DFT results

formula & symmetry & functional & aggregate compressional wave velocity V_P [km s⁻¹] & speed of sound (shear waves, polycrystal) [km s⁻¹] & elastic-constant Debye temperature T_D [K] & experimental value \\
\hline
YGaO3 & R3c & PBEsol & 6.235 & 3.353 & 497.7 & - \\
BaSr3F4Cl4 & I4mm & PBE & 4.265 & 2.271 & 272.2 & - \\
Al3In2P3Sb2 & Cm & PET-MAD-S 1.6 (machine-learned potential) & 4.968 & 2.747 & 307.9 & - \\
AsGa3PSb & Imm2 & LDA & 4.935 & 2.848 & 330.9 & - \\
Cd6SeS5 & Cm & PBEsol & 4.063 & 1.856 & 212.3 & - \\
YPtSb & F-43m & r²SCAN+rVV10 & 4.390 & 2.388 & 276.8 & longitudinal speed of sound = 4.409 km/s (polycrystal, 92.4% dense, ultrasonic pulse echo), transverse speed of sound = 2.512 km/s (polycrystal, 92.4% dense, ultrasonic pulse echo), Debye temperature = 283 K (polycrystal, 92.4% dense, from elastic constants, from ultrasonic pulse-echo speeds of sound) \\
cubic antiperovskite Ca3NP & - & PBE & 7.194 & 4.545 & 539.0 & - \\
SnGe2CSi8 & C2 & PET-OMAD-S (machine-learned potential) & 6.579 & 3.680 & 454.2 & - \\
Sn2GeN4 & P21/m & PET-MAD-S 1.6+D3(BJ) (machine-learned potential) & 5.813 & 2.660 & 360.9 & - \\
Al2As3GaInSb & Cm & PBEsol & 4.692 & 2.632 & 296.0 & - \\
fcc Ir & Fm-3m & SevenNet-l3i5 (machine-learned potential) & 4.859 & 2.365 & 324.0 & longitudinal speed of sound = 5.32 km/s (polycrystal), transverse speed of sound = 3050 m/s (fcc), Debye temperature = 420 K (cubic) \\
In2Ga2SbP3 & Cmm2 & PET-OMat-S (machine-learned potential) & 4.608 & 2.610 & 292.4 & - \\
c-silicon & - & PBEsol & 8.696 & 5.139 & 623.1 & longitudinal speed of sound = 8430 m/s, transverse speed of sound = 5.34 km/s, Debye temperature = 630 K (approximate, rounded value) \\
LaThZn & Ima2 & PBEsol & 3.139 & 1.611 & 181.0 & - \\
zinc oxide (ZnO) & F-43m & PBE & 5.809 & 2.733 & 395.7 & ZnO (P63mc): longitudinal speed of sound = 6.35 km/s, Debye temperature = 416 K; ZnO (ZnO structure, P63mc): transverse speed of sound = 2.8 km/s (polycrystal) \\
C3Ge5 & P-43m & PBE & 6.671 & 4.083 & 545.9 & - \\